First-principles data

Crystal, Space group, Functional, V/N [Å3/atom], measured
TiPdGe, #189, PET-OMAD-S (machine-learned potential), 15, "volume = 15.52 Å³/atom (293 K, diffraction)"